Calculated properties

formula & space group & system & functional & remark & highest Γ-point phonon frequency [cm^-1] & lab value \\
\hline
GaAl₂B₂Sb₅ & R3m & -1.5% axial strain along [0001] at fixed cross-section & r²SCAN & without LO-TO splitting & 586 & - \\
lutetium cobalt germanide LuCo₂Ge₂ & I4/mmm & +1.5% strain applied along the [001] axis & r²SCAN & without LO-TO splitting & 315 & - \\
B2 MnRh & - & (110) in-plane biaxial strain of +2.4% & HSE06 & without LO-TO splitting & 219 & - \\
Mg₂Cd₂HgSeTe₄ & Cm & (010) in-plane biaxial strain of -2% & PET-MAD-S 1.6+D3(BJ) (machine-learned potential) & without LO-TO splitting & 297 & - \\
CaF2-type PtAl₂ & - & -1.2% strain applied along the [001] axis & LDA & without LO-TO splitting & 314 & - \\
Be2Pb2P3Sb & C2 & - & PET-OMat-S (machine-learned potential) & without LO-TO splitting & 551 & - \\
molybdenum phosphide MoP₂ & C2/m & (001) in-plane biaxial strain of -1.5% & PBEsol & without LO-TO splitting & 501 & - \\
lanthanum tantalum germanide LaTaGe & P4/nmm & - & PET-OMat-S (machine-learned potential) & without LO-TO splitting & 199 & - \\
Zn-Ti-Ir-Ga compound ZnTiIrGa & F4̄3m & - & PBEsol & without LO-TO splitting & 256 & - \\
yttrium niobium oxide YNbO₄ & P2/c & +2.4% axial strain along [100] at fixed cross-section & HSE06 & without LO-TO splitting & 807 & unstrained YNbO4 (M fergusonite (monoclinic), C2/c): highest zone-centre phonon = 815 cm⁻¹ (powder, Raman-active modes only, Raman spectroscopy) \\
lithium cadmium aluminum selenide LiCd₂AlSe₄ & I4̄2m & - & PET-MAD-S 1.6 (machine-learned potential) & without LO-TO splitting & 351 & - \\
indium gallium aluminum antimonide In₂Ga₂AlSb₅ & R3m & - & PET-MAD-S 1.6 (machine-learned potential) & without LO-TO splitting & 313 & - \\
Cd2ZnSe2Te & I-4m2 & - & Stillinger-Weber (force field) & without LO-TO splitting & 303 & - \\
RbMgSbI6 & P312 & - & r²SCAN+D3(BJ)-ATM & without LO-TO splitting & 212 & - \\
AcScTeO₆ & P312 & - & r²SCAN & without LO-TO splitting & 699 & - \\
Hg3NI3 & Pm & - & AM05 & without LO-TO splitting & 480 & - \\
niobium sulfide NbS₂ & R3̄m & under 1.5 GPa & HSE06+D3(BJ) & without LO-TO splitting & 439 & NbS2 (3-layer polytype, R3m) at ambient pressure: highest zone-centre phonon = 450 cm⁻¹ (Raman spectroscopy) \\
ZnTe & P6422 & +6.75% shear strain between [0001] and [1-100] & optB86b-vdW & without LO-TO splitting & 203 & unstrained ZnTe (zinc blende, F-43m): highest zone-centre phonon = 177 cm⁻¹ (single crystal, 300 K, off-resonance Raman) \\
GaSF & R3m & at 6 GPa & rVV10 & without LO-TO splitting & 601 & - \\
AgAlSe2 & P-4m2 & +1.5% biaxial strain in the (001) plane & r²SCAN & without LO-TO splitting & 384 & - \\
Mo-Al compound MoAl₃ & P6₃/mmc & - & HSE06 & without LO-TO splitting & 389 & - \\
Pd-Au compound Pd₃Au & I4/mmm & (100) in-plane biaxial strain of -2.25% & HSE06 & without LO-TO splitting & 197 & - \\
AlSiTe & R3̄m & - & r²SCAN+rVV10 & without LO-TO splitting & 487 & - \\
Co-Ni compound Co₄Ni₅ & I4/mmm & - & r²SCAN & without LO-TO splitting & 280 & - \\
LiBO₂ & Cc & - & PBEsol & without LO-TO splitting & 1471 & - \\
Ca-Zr-Ni compound CaZr₂Ni₂ & I4/mmm & keeping the CaZr₂Ir₂ lattice & PET-OMat-S (machine-learned potential) & without LO-TO splitting & 195 & - \\
Ta₄C₃Si & Pmm2 & - & SevenNet-l3i5 (machine-learned potential) & doubtful: it relaxed to a cell whose proportions differ from the given one's by over 8%; without LO-TO splitting & 595 & - \\
PtAu5 & Cmmm & -1.2% biaxial strain in the (100) plane & PBEsol & without LO-TO splitting & 166 & - \\
ZrFeIrIn & F-43m & on the lattice of TiFeIrIn & r²SCAN & without LO-TO splitting & 259 & - \\
Pt-Pd-Cu compound PtPdCu₆ & P4/mmm & - & MACE-MPA-0 (machine-learned potential) & without LO-TO splitting & 221 & - \\
GdSeF & P4/nmm & - & PBEsol & without LO-TO splitting & 301 & - \\
CaMgSeS & Amm2 & -1.2% strain applied along the [010] axis & r²SCAN & without LO-TO splitting & 357 & - \\